Computed values

optB86b-vdW predicts that the (001) surface of Ru2GeSi (P21) (14.3 Å film) (remark: doubtful: it includes the strain energy of another functional's geometry) has a surface energy of 2.4 J/m². PBE0@PBE predicts that a sheet of Zr3S4Se2 (C2/m, monoclinic) (1 layer) has a theoretical smallest direct gap of 2.518 eV. HSE06 gives a sheet of HfZrSeS3O2 (under -2% of biaxial strain in its plane) (remark: doubtful) an electron affinity of 3.6 eV. r2SCAN predicts that MgCuSn (F-43m, cubic) has a density of states within about 0.4 eV of the Fermi level of 0.320 states/eV per atom. r2SCAN predicts that the (11-20) facet of ordered Mg0.5Zn0.5O (R-3m, rhombohedral) (6.0 Å film) has a surface energy of 2.0 J/m². PBEsol gives Ge replacing Si (Ge_{Si}) in willemite-II Si3N4 (1 in 12) a lattice constant a of 6.486 Å, a mean distance from the doped site to its 4 nearest neighbours of 1.842 Å and a change in volume per atom of 1.355 %. Measurements on Si2N2O (Cmc21) find a = 8.843, b = 5.473, c = 4.835 Å (on the paper's own axes) and a density of 2.81 g/cm³ (orthorhombic, theoretical (full) density). PBE gives sinoite (Si2N2O) a lattice constant a of 8.966 Å, a lattice constant b of 5.550 Å, a lattice constant c of 4.898 Å, a density of 2.730 g/cm³, a mean distance to the nearest neighbour of 1.677 Å and a shortest distance between two atoms of 1.639 Å. SevenNet-l3i5 (machine-learned potential) predicts that Sc4O3Se3 (R32, rhombohedral) has a volume of 18 Å³ per atom. mBJ gives neutral interstitial Al (Al_{i}) in Al2NP (P3m1, trigonal) (36-atom cell) (remark: doubtful: the moment doesn't fit the electron count, so bands are partly filled on this k-mesh) a net spin moment of the cell of 0.626 μB and a largest spin moment on one atom of 0.018 μB. r2SCAN predicts that neutral interstitial Cu (Cu_{i}) in BAlSb2 (R3m, rhombohedral) (28-atom cell) has a density of states within about 0.4 eV of the Fermi level of 0.134 states/eV per atom. HSE06@PBE gives the (100) facet of TlSe-type TlInS2 (11.6 Å film) an ionization potential of 6.4 eV. PBEsol gives SrCd3F8 (Pm-3m, cubic) a mean electronic relative permittivity of 2.706, a long-wavelength refractive index (mean over directions) of 1.645 and a birefringence (extraordinary less ordinary index) of 0.000. r2SCAN predicts that Mg5ZnS2Se3Te (Pm) has a mean distance from Zn to its 4 nearest neighbours of 2.447 Å and a mean distance from Mg to its 4 nearest neighbours of 2.573 Å. PBEsol predicts that MnCoBi3Sb (Pm, monoclinic) (remark: doubtful: it includes the strain energy of another functional's geometry) has an energy of mixing from MnCoSb4 and MnCoBi4 in the P2/m structure of 8.254 meV/atom. When GeS (Pnma) is measured, a = 10.481, b = 3.646, c = 4.299 Å (diffraction, on the paper's own axes) and the density is 4.24 g/cm³ (orthorhombic). rev-vdW-DF2 predicts that α-GeS has a lattice constant a of 10.56 Å, a lattice constant b of 3.685 Å, a lattice constant c of 4.278 Å, a density of 4.176 g/cm³, a mean distance to the nearest neighbour of 2.461 Å and a mean spacing of the layers of 5.282 Å. PBE gives a neutral Ni vacancy (site 3 of 3) in PtNi3Si4 (Pm) (32-atom cell) a mean outward shift of the defect site's first shell of neighbours of -0.033 Å and a largest shift of a host atom of 0.129 Å. r2SCAN predicts that the (0001) facet of Ni2O3 (R-3c, rhombohedral) (8.8 Å film) has an electron affinity of 4.9 eV. PBE+D3(BJ) gives a neutral Se vacancy (V_{Se}) (next to 3 Ta) in TaMoSe4 (P-6m2, hexagonal) (24-atom cell, from the pure elements) a defect formation energy of 2.9 eV. PBE predicts that the (010) facet of MnIrSi (Pnma, orthorhombic) (3.9 Å film) has a surface energy of 2.1 J/m². AM05 gives the (100) facet of TiW4 (C2/m, monoclinic) (6.5 Å film) a density of states within about 0.2 eV of the Fermi level of 1.263 states/eV per atom. r2SCAN+D3(BJ)-ATM gives Zn4SnSiO8 (I-4, tetragonal) a theoretical widest gap near the Fermi level of 2.346 eV and a theoretical gap between filled and empty levels of 2.346 eV. r2SCAN gives In3SbP2 (I-4m2, tetragonal) a bulk modulus of 58 GPa. r2SCAN gives the (010) surface of BiSI (Pnma) (4.2 Å film) (remark: doubtful: it includes the strain energy of another functional's geometry) a surface energy of 0.2 J/m². PBE gives the (11-20) facet of ordered Rb3P0.5As0.5 (P-6m2, hexagonal) (12.2 Å film) an ionization potential of 1.1 eV. PBE gives the (010) facet of Mo3Al (Immm, orthorhombic) (8.8 Å film) a surface energy of 2.4 J/m². r2SCAN predicts that Zr replacing Hf (Zr_{Hf}) in HfMoCN (P3m1, trigonal) (1 in 9) has a substitution energy of 0.0 eV. LDA predicts that a neutral Hf vacancy in HfIr3 (Pm-3m) (32-atom cell) has a density of states within about 0.4 eV of the Fermi level of 0.891 states/eV per atom. PBEsol predicts that the (100) facet of Co2ZrSi2 (I4/mmm, tetragonal) (5.6 Å film) has a density of states within about 0.2 eV of the Fermi level of 1.071 states/eV per atom. PBE0 predicts that neutral interstitial O (O_{i}) in KFeCl4 (P21/c, monoclinic) (24-atom cell) has a theoretical widest gap near the Fermi level of 3.889 eV, a theoretical gap between filled and empty levels of 3.889 eV, a net spin moment of the cell of 20 μB and a largest spin moment on one atom of 4.024 μB. PBEsol gives ordered SrTe0.75S0.25 (Pm-3m, cubic) a density of 4.684 g/cm³, a mean distance to the nearest neighbour of 3.237 Å, a lattice constant a of 6.474 Å, a mean distance from Te to its 6 nearest neighbours of 3.237 Å and a mean distance from S to its 6 nearest neighbours of 3.237 Å. PBE predicts that the (100) facet of PtAu5 (C2/m, monoclinic) (21.2 Å film) has a density of states within about 0.2 eV of the Fermi level of 0.373 states/eV per atom. LDA predicts that the (111) surface of NiSi2 (Fm-3m) (9.3 Å film) (remark: doubtful: it includes the strain energy of another functional's geometry) has a surface energy of 1.3 J/m².